Simulation summary

HSE06 hybrid DFT run on orthorhombic Er₃B₅O₁₂ (Pmna) (remark: 4f levels left out) finished: calculated VBM–CBM gap = 7.11 eV
HSE06 hybrid DFT run on monoclinic CeH₂Cl₆ (C2/c) finished: calculated VBM–CBM gap = 2.70 eV
HSE06 hybrid DFT run on Y6As5F (C2/m) finished: calculated VBM–CBM gap = 0.00 eV
HSE06 hybrid DFT run on monoclinic CeNbO₄I (C2/m) finished: calculated VBM–CBM gap = 0.00 eV
HSE06 hybrid DFT run on BaCrO4 (Pnma) finished: calculated VBM–CBM gap = 4.39 eV; vs experiment: optical gap 2.63 eV (at an unstated temperature)
r2SCAN+rVV10 run on monoclinic C₁₂H₁₆Cl₂O₂ (P2₁/c) finished: calculated VBM–CBM gap = 3.62 eV
HSE06 hybrid DFT run on K2AgUSe4 (P2/m) finished: calculated VBM–CBM gap = 0.60 eV
HSE06 hybrid DFT run on enargite-type Cu₃PS₄ finished: calculated VBM–CBM gap = 2.24 eV
HSE06 hybrid DFT run on triclinic TiNb₂O₇ (P1) finished: calculated VBM–CBM gap = 3.63 eV
HSE06 hybrid DFT run on tetragonal Ba₂IrNSe (P4/mmm) finished: calculated VBM–CBM gap = 0.00 eV
HSE06 hybrid DFT run on cubic Cu₃AuSn (P2₁3) finished: calculated VBM–CBM gap = 0.00 eV
HSE06 hybrid DFT run on monoclinic CeS₂ (P2₁/c) finished: calculated VBM–CBM gap = 1.07 eV
GW (G0W0@r2SCAN) run on orthorhombic Sr₄RhNbO₈ (Cmmm) finished: calculated VBM–CBM gap = 3.17 eV
HSE06 hybrid DFT run on monoclinic Eu₂MgTaO₆ (P2₁/c) finished: calculated VBM–CBM gap = 0.00 eV
HSE06 hybrid DFT run on monoclinic Ag₂IrO₄ (C2/m) finished: calculated VBM–CBM gap = 0.00 eV
HSE06 hybrid DFT run on tetragonal HgZnTe₂ (I4̄2d) finished: calculated VBM–CBM gap = 1.05 eV